Computed values

Calculations on Co<sub>Ni</sub> in rhombohedral double perovskite La<sub>2</sub>MnNiO<sub>6</sub> (1 in every 4 substituted) with LDA yield a net spin magnetisation per cell of 18.93 Bohr magnetons and a max. atomic spin moment m<sub>s</sub> of 2.784 Bohr magnetons.
Calculations on a BaCuAs(001) slab [No. 198] (d<sub>slab</sub> = 13.2 Å) with AM05 yield an IP of 2.47 eV.
Calculations on a neutral Zn-on-Sb antisite in Rh4Zn3Sb [I4/mmm] (32-atom cell, from the pure elements) with r²SCAN+SOC yield a formation energy of 0.13 eV.
With r²SCAN, we obtain for Be<sub>Mg</sub> (4-fold site) in magnesium boronitride [No. 123] (1 in every 12 substituted) a substitution energy E<sub>sub</sub> of 0.90 eV.
Calculations on BeFeSi [I4mm] with SevenNet-0 (machine-learned potential) yield a volume of 9.9 Å³ per atom.
With BEEF-vdW, we obtain for Hf<sub>Zr</sub> in ZrTiMo<sub>2</sub>Si<sub>4</sub> [No. 25] (1 in every 4 substituted) a substitution energy E<sub>sub</sub> of 0.01 eV.
Calculations on a MgBi<sub>2</sub>O<sub>4</sub>(010) slab [No. 12] (d<sub>slab</sub> = 8.4 Å) with LDA yield an IP of 5.54 eV.
Calculations on B<sub>Si</sub> in Zn<sub>3</sub>Si<sub>3</sub>WO<sub>12</sub> [No. 146] (1 in every 6 substituted) with r²SCAN+rVV10 (remark: doubtful) yield a computed largest E<sub>g</sub> near the Fermi energy of 2.514 eV.
With WC, we obtain for a VW(100) slab [No. 65] (d<sub>slab</sub> = 7.7 Å) a workfunction of 3.15 eV.
Calculations on a (101) film of Pt<sub>4</sub>Ag (around 10 Å thick, {531} surface in the parent cubic setting) with r²SCAN yield a N(E) within ~0.2 eV of E<sub>F</sub> of 1.410 states/eV per atom.
With LDA, we obtain for a CdSbO<sub>2</sub>Cl(110) slab [No. 11] (d<sub>slab</sub> = 13.2 Å) an IP of 6.59 eV.
Calculations on HfZr<sub>2</sub>TiN<sub>2</sub> [No. 38] with mBEEF yield a N(E) within ~0.2 eV of E<sub>F</sub> of 0.469 states/eV per atom.
With revTPSS, we obtain for Ru substituting for W in WGe2 [I4/mmm] (1 in 9) a N(E) within ~0.4 eV of E<sub>F</sub> of 0.286 states/eV per atom.
With PBEsol+DMFT, we obtain for a copper atom occupying a boron lattice site in c-BN (1/27 substitution) a largest screened d-shell local moment in the paramagnetic phase of 0.063 Bohr magnetons and a largest equal-time local magnetic moment of any d shell of 0.497 Bohr magnetons.
Calculations on Ru<sub>Cd</sub> in cadmium orthostannate [No. 55] (1 in every 8 substituted) with r²SCAN yield a length of lattice vector a of 5.577 angstrom, a unit-cell parameter b of 9.995 angstrom, a c-axis lattice parameter of 3.200 angstrom, an average distance from the dopant site to its 6 nearest neighbors of 2.187 angstrom and a ΔV/V (per-atom volumes) of 0.429 %.
Calculations on Sn substituting for Zn (site 2 of 2) in MgZn3O4 [Cmmm] (1 in 12) with GW (G0W0 from r²SCAN) yield a computed largest E<sub>g</sub> near the Fermi energy of 1.711 eV and a computed HOMO-LUMO gap of 1.711 eV. In the lab, Mg0.25Zn0.75O (alloy, wurtzite, P63mc) shows a band gap of 3.8 eV (film, 300 K, optical absorption).
With WC, we obtain for neutral Pt<sub>Pd</sub> (5-fold site) in Ca<sub>2</sub>PtPd<sub>3</sub>Si<sub>4</sub> [No. 115] (40-atom cell, μ<sub>i</sub> = μ<sub>i</sub>(pure element)) (remark: doubtful: it includes the strain energy of another functional's geometry) a formation energy of -0.61 eV.
Calculations on a zirconium disilicide(100) slab [No. 63] (d<sub>slab</sub> = 3.7 Å) with HSE (remark: doubtful: it includes the strain energy of another functional's geometry) yield a γ<sub>surf</sub> of 2.10 J/m^2.
Calculations on LaYFe<sub>2</sub>CSi<sub>2</sub> [No. 8] with GGA-PBEsol yield an incompressibility of 114 GPa.
Calculations on a (10-11) film of Ni<sub>2</sub>AuIn<sub>4</sub> (thickness ≈ 7 Å, indices referred to the ordered cell) with WC yield a workfunction of 3.96 eV.
Calculations on the (100) surface of GaAlAsSb [Pmm2] (10.5 Å film) with r²SCAN+D3(BJ)-ATM yield a computed band gap E<sub>g</sub> of 0.65 eV.
With r²SCAN+rVV10, we obtain for L12 MnPt3 [Pm-3m] (remark: doubtful) a near-E<sub>F</sub> spin polarization of 13.22 %.
Calculations on neutral V<sub>N</sub> (site 4 of 4) in ScIn<sub>6</sub>GaN<sub>8</sub> [No. 12] (32 atoms per supercell) with HSE yield a computed HOMO-LUMO gap of 0.000 eV.
Calculations on Sr<sub>2</sub>ScBiO<sub>6</sub> [No. 148] with GGA-PBEsol yield an enthalpy of formation of -2.54 eV atom⁻¹.